Formula; Symmetry; System; Method; Remark; Result; experiment
CsAlSi; P6₃/mmc; -; rSCAN; -; calculated smallest direct gap 0.361 eV; -
Nb₄AlC₂As; P6̄m2; -; DFT-r2SCAN; -; resistivity at 300 K 26.7 μΩ cm; -
γ-TiCu; -; (100) plane strained biaxially by +1.2%; DFT-HSE06; without LO-TO splitting; highest zone-center phonon 315 cm-1; -
CuSeO₃ (copper selenite); P1̄; at a pressure of 4 GPa; HSE06+D3(BJ); not the ground state; magnetic moment 0.20 μB/atom; CuSeO3 (Pnma) at ambient pressure: saturation moment per atom 0.14 μB (powder, magnetometry)
CaPbC₄N₄S₄; C2; -; DFT-HSE06; -; "lattice constant a 10.04 Å; lattice constant b 6.433 Å; lattice constant c 8.116 Å; density 3.038 g/cm³; mean distance to the nearest neighbour 1.505 Å; β of the conventional cell 89.92 °"; -
SrO₂ (strontium peroxide); Cmcm; (001) plane strained biaxially by +1%; DFT-r2SCAN; without LO-TO splitting; highest zone-center phonon 879 cm-1; unstrained SrO2 (I4/mmm): highest zone-centre phonon 865 cm⁻¹ (powder, Raman)
CuGeBi; F4̄3m; -; optB88-vdW; -; lowest optical phonon at the zone centre (negative if imaginary) 66.17 cm⁻¹; -
ordered ThNI₀.₇₅Br₀.₂₅; I4mm; -; r²SCAN+SOC; -; hole mass (harmonic mean over directions) 0.623 m_e; -